First-principles data

Crystal  Symmetry  System  Theory  Remark  Result  observed
AgSbSeTe  P3m1  -2% biaxial strain in the (0001) plane  DFT (PBE)  -  length of lattice vector a 4.151 Å; c 7.066 Å; ρ_calc 6.871 g/cm3; mean nearest-neighbour (NN) spacing 2.934 Å; shortest center-to-vertex distance in the Se coordination polyhedron 2.901 Å; first-shell Se bond distance (max.) 2.939 Å  -
MoSeTe  -  2D form  HSE06 hybrid DFT  doubtful: the step to a band edge, which was taken from another method's bands, may not hold here  valence band maximum below the vacuum level 4.2 eV  -
VSnO4  Pnc2, #30  -  rSCAN  -  magnetic moment 0.2 μB per atom  -
Cr2SeTe  Pmn2_1, #31  +2.4% uniaxial strain along [100]  DFT (PBEsol)  -  cell volume per atom 19 Å^3/atom  -
B1 zinc monoxide  -  +1% biaxial strain in the (001) plane, other dimensions held  HSE06 hybrid DFT  -  calculated VBM–CBM gap 2.6 eV  unstrained ZnO (P63mc): band gap 3.44 eV
InScN2  P3m1, #156  -  DFT (PBEsol)  -  electron effective mass 0.20 m_e  -
Ba3Bi2O6  I4/mmm, #139  -  MACE-MPA-0 (machine-learned potential)  -  c44 24.39 GPa; polycrystalline Poisson's ratio ν (Hill average) 0.281; longitudinal wave velocity of the polycrystalline aggregate 4.023 km s⁻¹; transverse wave speed cT in a polycrystalline solid 2.219 km s⁻¹; θD^el 271.4 K  -
trigonal tellurium  P3_221, #154  -  PBE+D3(BJ)  doubtful: so small a gap may close between the k-points  calculated VBM–CBM gap 0.0 eV  band gap 0.33 eV (single crystal, 10 K, absorption edge fitted with exciton theory)
La2Mn3Si2  P2_1/c, #14  -  DFT (PBE)  -  length of lattice vector a 7.487 Å; lattice parameter b 5.880 Å; c 12.89 Å; conventional unit cell angle β 91.30 deg  -
BiPSe4  Cmcm, #63  -  PBE+D3(BJ)  doubtful: it includes the strain energy of another functional's geometry  formation energy per atom 0.0 eV/atom  -
LaNdBi2  R-3m  -  PET-OMat-S (machine-learned potential)  -  c44 38.05 GPa; polycrystalline Poisson's ratio ν (Hill average) 0.292; longitudinal wave velocity of the polycrystalline aggregate 3.110 km s⁻¹; transverse wave speed cT in a polycrystalline solid 1.685 km s⁻¹; θD^el 169.9 K  -
HfZr2Ti3N6  C2/m, #12  -1.5% biaxial strain in the (001) plane  DFT (PBEsol)  -  cell volume per atom 10 Å^3/atom  -
Mg3Sn2O5  I4/mmm, #139  -  DFT (PBEsol)  -  min. optical phonon freq. at Γ (imag. as negative) -25.39 1/cm  -
Sn2SSe  -  2D form  rSCAN  -  calculated lowest direct band-gap energy E_dir 1.233 eV  -
rutile SnO2  P42/mnm  started as rutile  rigid-ion Morse (force field)  -  G_VRH 116.7 GPa; Hill-averaged Young's modulus 296.1 GPa; c11 302.1 GPa; c12 188.1 GPa; c13 131.4 GPa; c33 421.6 GPa  shear modulus 101.8 GPa (single crystal, average of measured elastic constants), Young's modulus 262 GPa (single crystal, Voigt-Reuss-Hill average of ultrasonic elastic constants), C11 261.7 GPa (single crystal), C12 177.2 GPa (cassiterite (rutile structure), 298 K), C13 155.5 GPa (cassiterite (rutile structure), 298 K), C33 449 GPa (single crystal, ultrasonic pulse superposition)
In4AlP2Sb3  Imm2, #44  +0.5% biaxial strain in the (001) plane  DFT (PBEsol)  -  cell volume per atom 30 Å^3/atom  -
Fe3BiO8  R-3m  -  MACE-MPA-0 (machine-learned potential)  doubtful: it relaxed to a cell whose proportions differ from the given one's by over 8%; without LO-TO splitting  maximum zone-center phonon frequency (no LO-TO splitting) 498 1/cm  -
InGaN2  R-3m  at 16 GPa  HSE06@PBE  -  calculated VBM–CBM gap 2.0 eV  In0.5Ga0.5N (alloy, wurtzite, P63mc): band gap 1.75 eV (film, 295 K, optical absorption)
AgCuF2  P4/mmm, #123  -  DFT (PBE)  -  cell volume per atom 14 Å^3/atom  -
MoTaW2  Cmm2, #35  -  PET-OMat-S (machine-learned potential)  -  cell volume per atom 17 Å^3/atom  -
Ru4PbSi3  R3, #146  -  DFT (PBEsol)  -  calculated VBM–CBM gap 0.0 eV  -
IrCo2Ni  P4/mmm, #123  -  DFT (PBEsol)  -  magnetic moment 1.1 μB per atom  -
BaPd2PSb  P4mm, #99  -  DFT (PBE)  -  formation energy per atom -0.7 eV/atom  -
FeAlO3  R32, #155  -  HSE03  -  magnetic moment 0.0 μB per atom  FeAlO3 (orthorhombic, Pna21): saturation moment per atom 0.08 μB (powder, approximate, spontaneous magnetization per Fe)
ferroelectric sodium nitrite  -  +1% uniaxial strain along [010]  PBE+D3  -  electron effective mass 3.03 m_e  -
PtSn4  Ccce, #68  -  rev-vdW-DF2  -  cell volume per atom 25 Å^3/atom  volume 23.39 Å³/atom (diffraction)
half-Heusler TiPtGe  F-43m  -  RPBE  -  cell volume per atom 18 Å^3/atom  -
rutile-type zinc(II) fluoride  -  -  PBE0@PBE  -  calculated VBM–CBM gap 6.8 eV  band gap 7.0 eV
BaSrZr2O6  Fm-3m, #225  at 16 GPa  TPSS  -  cell volume per atom 14 Å^3/atom  -
NaLuO2  R-3m  -  PBE0@PBE  -  calculated VBM–CBM gap 6.4 eV  -
maldonite (Au2Bi)  -  -  DFT (PBE)  -  length of lattice vector a 8.082 Å; ρ_calc 15.17 g/cm3; mean nearest-neighbour (NN) spacing 3.022 Å; shortest center-to-vertex distance in the Bi coordination polyhedron 3.351 Å; first-shell Bi bond distance (max.) 3.500 Å  a = 7.94 Å (C15 (Cu2Mg type)), density 15.891 g/cm³ (maldonite (Cu2Mg type), 298 K, X-ray diffraction)
Sb4SeTe5  R-3m, #166  -2.25% biaxial strain in the (001) plane  DFT-LDA  -  calculated VBM–CBM gap 0.0 eV  -